Computed values

Task: estimate the PBEsol result for orthorhombic Ca2Ge.
Answer: volume 27.1 Å³/atom
Measurements on Ca2Ge (P63mc) find a volume of 31.39 Å³/atom (diffraction).

Task: estimate the PBEsol result for a (0 0 1)-oriented surface of orthorhombic magnesium zirconium oxide (MgZr2O5) (Cmcm, #63) (film thickness 10.4 Å).
Answer: electron affinity 1.60 eV

Task: estimate the PBE result for the K2NiF4-type VSr2O4(0 0 1) surface (film thickness 6.3 Å).
Answer: magnetic moment 0.11 μB/atom

Task: estimate the PBE result for CdZn3Se2Te2 (Cmm2).
Answer: formation energy -0.55 eV/atom